{"formula": "tetragonal yttrium disilicide", "xc": "GGA-PBEsol", "volume per atom [Å³ per atom]": 18.7, "experimental value": "YSi2 (P6/mmm): volume = 17.53 Å³/atom (diffraction)"}
{"formula": "SrIn2As2", "sg": "P63/mmc", "xc": "HSE06+D3", "volume per atom [Å³ per atom]": 27.0}
{"formula": "Fe13Si3", "sg": "Pm-3m", "xc": "r²SCAN", "volume per atom [Å³ per atom]": 11.3}
{"formula": "cubic rubidium perrhenate", "sg": "F4̄3m", "xc": "PBE0", "volume per atom [Å³ per atom]": 24.6}
{"formula": "zinc blende manganese selenide", "sg": "F4̄3m", "xc": "r²SCAN", "volume per atom [Å³ per atom]": 24.9, "experimental value": "volume = 24.64 Å³/atom (diffraction)"}
{"formula": "rhombohedral Ba₃Sc₂S₆", "sg": "R3̄c", "xc": "r²SCAN", "volume per atom [Å³ per atom]": 25.9}
{"formula": "tetragonal AcRhC₂", "sg": "P4₁", "xc": "r²SCAN", "volume per atom [Å³ per atom]": 16.2}
{"formula": "orthorhombic KBa₂SrPOTe", "sg": "Imm2", "xc": "r²SCAN+rVV10", "volume per atom [Å³ per atom]": 32.2}
{"formula": "trigonal Ti₂NbCdB₄", "sg": "P3m1", "xc": "r²SCAN", "volume per atom [Å³ per atom]": 11.4}
{"formula": "rhombohedral CaPr₂Ni₂", "sg": "R3̄m", "xc": "r²SCAN", "volume per atom [Å³ per atom]": 29.0}
{"formula": "rhombohedral Zr₂BeBN", "sg": "R3m", "xc": "GGA-PBEsol", "volume per atom [Å³ per atom]": 11.5}
{"formula": "monoclinic K₂LiVO₄", "sg": "P2₁/c", "xc": "GGA-PBEsol", "volume per atom [Å³ per atom]": 15.9, "experimental value": "K2LiVO4 (C2/m): volume = 15.24 Å³/atom (diffraction)"}
{"formula": "cubic Sr₂FeTiO₆", "sg": "Fm3̄m", "xc": "r²SCAN", "volume per atom [Å³ per atom]": 11.6}
{"formula": "DyCoO3", "sg": "R-3c", "xc": "r²SCAN", "volume per atom [Å³ per atom]": 10.1, "experimental value": "DyCoO3 (Pnma): volume = 10.35 Å³/atom (diffraction)"}
{"formula": "trigonal K₂OsF₆", "sg": "P3̄m1", "xc": "r²SCAN+rVV10", "volume per atom [Å³ per atom]": 14.3}
{"formula": "monoclinic LiCaMgAlS₄", "sg": "Pc", "xc": "GGA-PBEsol", "volume per atom [Å³ per atom]": 19.1}
{"formula": "MgZn2-type TbRe₂", "xc": "r²SCAN", "volume per atom [Å³ per atom]": 18.6}
{"formula": "BaHgTe2", "sg": "I-42d", "xc": "r²SCAN+rVV10", "volume per atom [Å³ per atom]": 36.6}
{"formula": "rhombohedral CaYC", "sg": "R3m", "xc": "rev-vdW-DF2", "volume per atom [Å³ per atom]": 24.6}
{"formula": "orthorhombic GaAl₄As₅", "sg": "Cmc2₁", "xc": "HSE", "volume per atom [Å³ per atom]": 23.0}
{"formula": "tetragonal Li₂LuYFe₂H₁₂", "sg": "P4̄m2", "xc": "r²SCAN", "volume per atom [Å³ per atom]": 7.9}
{"formula": "orthorhombic U₈TiMo₂Ru", "sg": "Pmmm", "xc": "DFT-LDA", "volume per atom [Å³ per atom]": 17.1}
{"formula": "orthorhombic Nb₇HTe₂", "sg": "Imm2", "xc": "r²SCAN+rVV10", "volume per atom [Å³ per atom]": 18.6}
{"formula": "orthorhombic Sc₂Te", "sg": "Pnma", "xc": "r²SCAN", "volume per atom [Å³ per atom]": 23.7}